First-principles data

As measured, MoSe1.5Te0.5 (alloy, P63/mmc) has an optical gap of 1.42 eV (1 layer, photoluminescence peak). GW (G0W0@PBE) gives trigonal ordered MoSe$_{1.5}$Te$_{0.5}$ (space group P3m1) (-1.5% axial strain in the [0001] direction) a calculated minimum vertical band gap of 1.420 eV.
HSE06 gives trigonal ordered Cd$_{0.5}$Zn$_{0.5}$Te (space group P3m1) ((0001) in-plane biaxial strain of -3%) a calculated minimum vertical band gap of 1.623 eV.
LDA gives trigonal ordered WS$_{1.25}$Se$_{0.75}$ (space group P3m1) ((0001) in-plane biaxial strain of -1.5%) a calculated minimum vertical band gap of 1.219 eV.
PBEsol gives a freestanding sheet of Ga$_{6}$Se$_{5}$S a calculated minimum vertical band gap of 2.258 eV.
LDA predicts that trigonal Ge$_{2}$BiScS$_{5}$ (space group P3m1) (at the lattice parameters of Ge$_{2}$BiGaS$_{5}$) has a calculated minimum vertical band gap of 0.859 eV.
In experiments on unstrained InGaO3 (β-Ga2O3 type, C2/m), the band gap is 3.3 eV (approximate). PBEsol+D3(BJ) predicts that InGaO3 (space group Cm) (+1.5% biaxial strain in the (100) plane) has a calculated minimum vertical band gap of 0.855 eV.
HSE06 predicts that cubic Ba$_{2}$TiSnO$_{6}$ (space group Fm$\bar{3}$m) has a calculated minimum vertical band gap of 4.221 eV.
When PbCl2 (orthorhombic, Pnma) is measured, the band gap is 4.88 eV (298 K). GW (G0W0@PBEsol) predicts that PbCl2 (space group Fm-3m) has a calculated minimum vertical band gap of 5.049 eV.
Experiment gives unstrained Rh2O3 (III, Pbca) a band gap of 1.2 eV. HSE06@PBE predicts that rhombohedral rhodium(III) oxide (space group R$\bar{3}$c) ((10$\bar{1}$0) in-plane biaxial strain of +1.5%) has a calculated minimum vertical band gap of 2.156 eV.
PBE gives trigonal Ga$_{2}$AlAs$_{3}$ (space group P3m1) a calculated minimum vertical band gap of 0.519 eV.
r2SCAN predicts that trigonal WGeSi$_{2}$O$_{8}$ (space group P3m1) has a calculated minimum vertical band gap of 2.712 eV.
HSE03 predicts that monoclinic AlTaCl$_{8}$ (space group P2) has a calculated minimum vertical band gap of 3.656 eV.
In experiments on unstrained Ga2O3 (corundum, R-3c), the smallest direct gap is 5.32 eV. HSE06@PBE gives α-gallium oxide ((11$\bar{2}$0) in-plane biaxial strain of -1%) a calculated minimum vertical band gap of 4.249 eV.
r2SCAN predicts that rhombohedral ordered RuGe$_{0.75}$Si$_{0.25}$ (space group R3) has a calculated minimum vertical band gap of 0.328 eV.
PBE+D3(BJ) predicts that trigonal HfSnSSe$_{3}$ (space group P3m1) ((0001) in-plane biaxial strain of -1%) (remark: doubtful: the gap is so narrow that the bands may be crossed or inverted) has a calculated minimum vertical band gap of 1.169 eV.
HSE06@PBE predicts that Ge3Si3N8 (space group R3) (+1.6% biaxial strain in the (0001) plane, other dimensions held) has a calculated minimum vertical band gap of 4.346 eV.
vdW-DF-cx predicts that GaYN2 (space group Cm) has a calculated minimum vertical band gap of 1.221 eV.
HSE06 gives trigonal ordered ZnSe$_{0.5}$S$_{0.5}$ (space group P3m1) (-2% axial strain in the [11$\bar{2}$0] direction) a calculated minimum vertical band gap of 2.617 eV.
PBEsol0 gives CdHgZn2S4 (space group P3m1) a calculated minimum vertical band gap of 2.175 eV.
GLLB-SC gives TiSi2O6 (space group C222) a calculated minimum vertical band gap of 6.858 eV.
PBE predicts that orthorhombic InGaAlAs$_{3}$ (space group Imm2) has a calculated minimum vertical band gap of 0.520 eV.
In experiments on HfO2 (monoclinic, P21/c), the smallest direct gap is 5.61 eV (powder, 300 K, diffuse reflectance). optB88-vdW gives anatase hafnium oxide a calculated minimum vertical band gap of 4.567 eV.
HSE06 gives rhombohedral ordered In$_{0.5}$Ga$_{0.5}$P$_{0.75}$As$_{0.25}$ (space group R3m) a calculated minimum vertical band gap of 1.034 eV.
SCAN gives orthorhombic Ta$_{3}$VO$_{10}$ (space group Amm2) a calculated minimum vertical band gap of 2.361 eV.
In experiments on MgGeN2 (Pna21), the band gap is 4.28 eV (film, optical transmittance). GW (G0W0@PBEsol) predicts that MgGeN2 (space group R3m) has a calculated minimum vertical band gap of 1.345 eV.
When AlSb (zincblende, F-43m) is measured, the smallest direct gap is 2.22 eV. PW91 predicts that wurtzite aluminum antimonide (space group P6$_{3}$mc) has a calculated minimum vertical band gap of 0.979 eV.
PBEsol predicts that GaB3SbAs3 (space group R3m) (remark: doubtful: the gap is so narrow that the bands may be crossed or inverted) has a calculated minimum vertical band gap of 0.188 eV.
Measurements on BaTiO3 (tetragonal, P4mm) find a smallest direct gap of 3.13 eV (single crystal, 298 K, from k^2 extrapolation, optical absorption edge). PBEsol gives rhombohedral barium titanate a calculated minimum vertical band gap of 2.519 eV.
PBEsol gives Zn4S3O (space group Cm) a calculated minimum vertical band gap of 0.687 eV.
r2SCAN+rVV10 predicts that trigonal ordered AlSe$_{0.75}$S$_{0.25}$ (space group P3m1) has a calculated minimum vertical band gap of 2.751 eV.
In the lab, W0.5Mo0.5SSe (alloy, P63/mmc) shows an optical gap of 1.74 eV (nanostructure, UV-Vis absorbance). HSE06@PBE gives trigonal ordered W$_{0.5}$Mo$_{0.5}$SSe (space group P3m1) (-3.6% biaxial (0001) strain at constant perpendicular cell length) a calculated minimum vertical band gap of 1.361 eV.
GW (G0W0@PBE) gives rhombohedral ordered In$_{0.5}$GaAl$_{0.5}$O$_{3}$ (space group R3) ((0001) in-plane biaxial strain of -4.5%) a calculated minimum vertical band gap of 5.038 eV.